the study of adsorption in HSE06+D4 (starting from r²SCAN's structures) run on Ca5Ta4O15 (P-3c1), (0001) surface finished: energy of adsorption of OH from the D4-corrected HSE06 hybrid functional = 1.96 eV
DFT (r2SCAN) run on (001) ZnPSe2S surface (P-1) finished: E_vac − E_VBM = 6.20 eV
DFT (r2SCAN) run on BaZr4N5 (C2/m) finished: magnetic moment = 0.00 μB/atom
DFT (r2SCAN) run on ordered GaSe0.25S0.75 (R3m) finished: theoretical density = 4.04 g/cm3, energy relative to competing phases = 4 meV atom⁻¹, cohesive energy (E_coh) = 3.58 eV per atom
r²SCAN+D4 run on Bi2NbO5Cl (P-1) finished: E_f = -2.04 eV per atom
r²SCAN+rVV10 run on Bi6CuHf6S19Cl5 (P2_1/m) finished: average volume per atom = 23.9 Å³ per atom
DFT (r2SCAN) run on HfGeTe (P4/nmm) finished: average volume per atom = 23.8 Å³ per atom [experimental value: volume = 21.22 Å³/atom (diffraction)]
DFT (r2SCAN) run on LiCuP2S6 (P4_2/m) finished: magnetic moment = 0.00 μB/atom